Computed values

When Sc3CuGe3(001) surface (C2/m, No. 12) is calculated with r2SCAN, the work function is 4.5 eV.
We ran r2SCAN, from the optical spectrum on Fe2Co3Si (Cmmm) and found that its plasma energy of the free electrons is 5.27 eV.
We ran r2SCAN+rVV10 on LaCu2In2 (C2/m, No. 12) and found that its volume is 21 Å³ per atom.
When Lu3NiRhIn4 (P-6, No. 174) is calculated with r2SCAN+rVV10, the net moment is 0.0 μB per atom.
When Zn2Sn2Sb3As (C2, No. 5) is calculated with HSE06, the calculated band gap is 0.5 eV.
When Sc7In3 (Cmmm, No. 65) is calculated with r2SCAN, the energy of formation is -0.4 eV per atom.
When Pr5Bi4Te (R-3m, No. 166) is calculated with r2SCAN, the ratio of the second-greatest to the greatest of the three principal plasma energies is 1, the share of sunlight that a flat surface absorbs is 60 %, the transmittance of daylight through a film 10 nm thick is 34 %, the plasmonic quality −ε1/ε2 at 633 nm is 0.00, the reflectance at 633 nm is 39 % and the contrast of the reflectance between polarisations at 633 nm is 0 points.
When Ni2Ge3O8 (C2/m, No. 12) is calculated with r2SCAN+U, the energy of formation is -1.7 eV per atom.
We ran r2SCAN+rVV10 on HgGa2GeAs4(103) surface (I-42m, No. 121) and found that its surface energy is 0.8 J/m².
When Cu2GaAlO4 (P-3m1) (temperature: 300, bands: hse06, carriers: holes, doping: 19) is calculated with perturbation theory (r2SCAN), the electronic permittivity, as AMSET was given it is 5.4.
We ran HSE06, with r2SCAN's spin-orbit correction on TeSO5 (P-1, No. 2) and found that its calculated band gap in the photodiode is 4.57 eV.
We ran r2SCAN on Sc3Ru2Ge3 (Cmcm, No. 63) and found that its energy of formation is -0.8 eV per atom.
We ran r2SCAN on Ca3Nb4O12F2 (R-3m, No. 166) and found that its volume is 14 Å³ per atom. As measured, Ca3Nb4O12F2 (P4332) has a volume of 13.59 Å³/atom (diffraction).
We ran a learned potential on HfZrTi2As2 (I4mm, No. 107) (pair: Hf Zr) and found that its cost of the cheapest exchange of two atoms by a learned potential, in cells that it relaxed and DFT didn't is 0.00 eV and its height of the lowest other order in the smallest cells, or in any if it lies clearly below the crystal, by a learned potential, in cells that it relaxed and DFT didn't is 0.0 meV per atom.
We ran r2SCAN on AuCu3-type YPt3 and found that its density is 16.28 g/cm³, its energy above competing phases is -60 meV/atom, its cohesive energy is 6.35 eV/atom and its states at Fermi level is 0.72 per eV per atom.
We ran HSE06 on NaAgO (I4/mmm, No. 139) and found that its volume is 17 Å³ per atom. Experiment gives NaAgO (I4/mmm) a volume of 17.43 Å³/atom (diffraction).